Simulation summary

strontium silicide (SrSi) (Cmcm) by revTPSS → volume per atom 27 Å^3/atom; vs experimental value: volume = 27.64 Å³/atom (diffraction)
SrAlSiH (P3m1), -2.25% biaxial strain in the (0001) plane by DFT (PBE) → volume per atom 19 Å^3/atom
CdAs2O6 (P-31m), +0.75% uniaxial strain along [0001] by PET-OMAD-S (machine-learned potential) → volume per atom 11 Å^3/atom; vs experimental value: unstrained CdAs2O6 (P-31m): volume = 10.91 Å³/atom (293 K, diffraction)
β-Sn (I41/amd), -0.8% biaxial strain in the (001) plane by PET-OMAD-S (machine-learned potential) → volume per atom 26 Å^3/atom; vs experimental value: unstrained Sn (I41/amd): volume = 27.05 Å³/atom (diffraction)
K (Im-3m) by DFT-LDA → volume per atom 62 Å^3/atom; vs experimental value: volume = 75.62 Å³/atom (diffraction)
Ta-Zn compound TaZn2 (Fd-3m) by PET-MAD-S 1.6 (machine-learned potential) → volume per atom 15 Å^3/atom
fcc Li, +3.6% biaxial strain in the (110) plane by DFT-LDA → volume per atom 20 Å^3/atom; vs experimental value: unstrained Li (Fm-3m): volume = 21.35 Å³/atom (diffraction)
B3P2N (Imm2) by DFT (PBE) → volume per atom 10 Å^3/atom
cubic Laves phase Au2Na by revPBE+D3(BJ) → volume per atom 20 Å^3/atom; vs experimental value: volume = 20.16 Å³/atom (diffraction)
zinc blende ZnSe (F-43m), at 1.5 GPa by PBE+D3(BJ) → volume per atom 22 Å^3/atom; vs experimental value: ZnSe (F-43m) at ambient pressure: volume = 22.76 Å³/atom (diffraction)
CsCl-type AlRh, at 3 GPa by DFT-LDA → volume per atom 13 Å^3/atom
B2NAs (P-4m2), -1% biaxial strain in the (001) plane by DFT-LDA → volume per atom 9 Å^3/atom
lead mercury telluride (Pb2HgTe3) (P-3m1) by WC → volume per atom 32 Å^3/atom
Cu-Al compound Cu2Al3 (P-3m1), -1% biaxial strain in the (0001) plane by PET-MAD-S 1.6 (machine-learned potential) → volume per atom 14 Å^3/atom
rock-salt ZrC (Fm-3m) by PET-OMAD-S (machine-learned potential) → volume per atom 13 Å^3/atom; vs experimental value: volume = 12.98 Å³/atom (298 K, diffraction)
CsCl-type CdAg by DFT (PBEsol) → volume per atom 18 Å^3/atom; vs experimental value: volume = 18.46 Å³/atom (diffraction)
TaSiC2 (P-6m2) by PET-OMat-S (machine-learned potential) → volume per atom 12 Å^3/atom
calcite CaCO3, +1.5% uniaxial strain along [0001] by PET-OMAD-S (machine-learned potential) → volume per atom 12 Å^3/atom; vs experimental value: unstrained CaCO3 (R-3c): volume = 12.25 Å³/atom (297 K, diffraction)
NaNCO (R3m) by MS2 → volume per atom 14 Å^3/atom; vs experimental value: volume = 13.93 Å³/atom (diffraction)
Co2ZrSi2 (Fmmm) by DFT (PBEsol) → volume per atom 13 Å^3/atom
rock salt NaCl, -1.5% biaxial strain in the (001) plane by optB88-vdW → volume per atom 21 Å^3/atom; vs experimental value: unstrained NaCl (Fm-3m): volume = 22.42 Å³/atom (295 K, diffraction)
W2Mo (P-3m1) by EAM (force field) → volume per atom 16 Å^3/atom
zinc blende AgI by PET-OMAD-S+D3(BJ) (machine-learned potential) → volume per atom 32 Å^3/atom; vs experimental value: volume = 34.31 Å³/atom (diffraction)
lithium gallium germanide (LiGaGe) (F-43m) by SCAN → volume per atom 18 Å^3/atom; vs experimental value: LiGaGe (P63mc): volume = 17.07 Å³/atom (diffraction)
AlB2-type NbB2 (P6/mmm) by DFT (PBE) → volume per atom 9 Å^3/atom
antifluorite Li2Se (Fm-3m), -2% uniaxial strain along [111] by DFT (PBEsol) → volume per atom 17 Å^3/atom; vs experimental value: unstrained Li2Se (Fm-3m): volume = 18.05 Å³/atom (diffraction)
Li3Sb (Fm-3m), +0.8% biaxial strain in the (001) plane by MS2 → volume per atom 17 Å^3/atom; vs experimental value: unstrained Li3Sb (Fm-3m): volume = 17.64 Å³/atom (diffraction)
titanium tungsten germanide (TiWGe2) (P4mm) by DFT (PBE) → volume per atom 16 Å^3/atom
Ru-Al compound RuAl (R-3m) by DFT (PBE) → volume per atom 14 Å^3/atom; vs experimental value: RuAl (Pm-3m): volume = 13.39 Å³/atom (diffraction)
AlBAs2 (P-4m2) by DFT (PBEsol) → volume per atom 18 Å^3/atom
Na (Fm-3m) by EAM (force field) → volume per atom 43 Å^3/atom; vs experimental value: Na (Im-3m): volume = 37.98 Å³/atom (78 K, diffraction)
CrB-type CaSi, -0.8% biaxial strain in the (001) plane by optB86b-vdW → volume per atom 23 Å^3/atom; vs experimental value: unstrained CaSi (Cmcm): volume = 24.22 Å³/atom (diffraction)